Simulation summary

compound & space group & system & theory & remark & calculated band gap E$_{g}$ [eV] & observed \\
\hline
α-B$_{6}$O & - & +1.6% uniaxial strain along [1-100] & DFT (PBEsol) & - & 1.79 & - \\
trigonal Ga$_{2}$InO$_{6}$Sc & P$\bar{3}$m1, #164 & - & r2SCAN meta-GGA & - & 2.82 & - \\
rhombohedral GaN$_{2}$Y & R$\bar{3}$m, #166 & - & GW (G0W0@PBE) & - & 2.31 & - \\
tetragonal FLaO & P4/nmm, #129 & - & HSE06@PBE & - & 6.94 & - \\
tetragonal O$_{2}$PbZn & P4mm, #99 & +2.4% uniaxial strain along [110] & rVV10 & - & 1.51 & - \\
NbS$_{8}$Sb$_{2}$Ta & - & isolated sheet & HSE06 hybrid DFT & doubtful: the step to a band edge, which was taken from another method's bands, may not hold here & 0.00 & - \\
CuAu-ordered AsGa$_{2}$P & P$\bar{4}$m2, #115 & - & DFT (PBEsol) & - & 1.04 & AsGa2P (alloy, F-43m): band gap 2.0 eV (300 K) \\
hexagonal CZr & P6$_{3}$mc, #186 & - & HSE06@PBE & - & 1.23 & - \\
hexagonal MoSeTe & P$\bar{6}$m2, #187 & +2% biaxial strain in the (0001) plane, other dimensions held & DFT-LDA & - & 0.00 & - \\
trigonal AsIn$_{4}$PSb$_{2}$ & P3m1, #156 & -1.5% biaxial strain in the (0001) plane & HSE06 hybrid DFT & - & 0.00 & - \\
trigonal As$_{2}$MgSi & P3m1, #156 & - & HSE06 hybrid DFT & - & 0.00 & As2MgSi (I-42d): optical gap 1.83 eV (at an unstated temperature) \\
tetragonal HfO$_{8}$Zr$_{3}$ & P$\bar{4}$2m, #111 & +2% biaxial strain in the (001) plane & DFT (PBEsol) & - & 3.67 & - \\
cubic MgO & Pm$\bar{3}$n, #223 & - & PBE0 & - & 5.20 & MgO (rock salt, Fm-3m): band gap 7.7 eV \\
orthorhombic Ge$_{2}$O$_{6}$Sn & C222, #21 & on the lattice of Ti2SnO6 & HSE06 hybrid DFT & - & 3.34 & - \\
BiScSTe2 & - & sheet, +2% biaxial strain in its plane & GLLB-SC & - & 1.54 & - \\
chalcopyrite CuGaSe$_{2}$ & - & -0.5% uniaxial strain along [001] & HSE06 hybrid DFT & - & 1.36 & unstrained CuGaSe2 (chalcopyrite, I-42d): band gap 1.65 eV (298 K) \\
tetragonal HfO$_{6}$Sr$_{2}$Ta & P4/mmm, #123 & - & r2SCAN+rVV10 & - & 0.00 & - \\
trigonal S$_{7}$SeTaW$_{3}$ & P3m1, #156 & +1.5% shear strain between [1-100] and [0001] & PBE+D3(BJ) & - & 0.00 & - \\
rhombohedral Sb$_{4}$SeTe$_{5}$ & R$\bar{3}$m, #166 & - & rev-vdW-DF2 & - & 0.00 & - \\
cubic AlLaO$_{3}$ & Pm$\bar{3}$m, #221 & +3% biaxial strain in the (111) plane & GW (G0W0@PBE) & - & 4.49 & unstrained AlLaO3 (perovskite, R-3c): band gap 5.6 eV \\
tetragonal Al$_{4}$Ni$_{3}$Pt & P4/mmm, #123 & +3.6% shear strain between [001] and [110] & r2SCAN meta-GGA & - & 0.00 & - \\
orthorhombic HfO$_{4}$Si & Cmmm, #65 & - & GW (G0W0@PBE) & - & 3.67 & HfO4Si (amorphous): band gap 6.0 eV \\
orthorhombic Mg$_{7}$PbSe$_{6}$Te$_{2}$ & Amm2, #38 & +1.2% uniaxial strain along [001] & HSE06@PBE & - & 2.37 & - \\
tetragonal CdMgTe$_{2}$ & P$\bar{4}$m2, #115 & -1.6% uniaxial strain along [001] & HSE06@PBE & - & 2.08 & - \\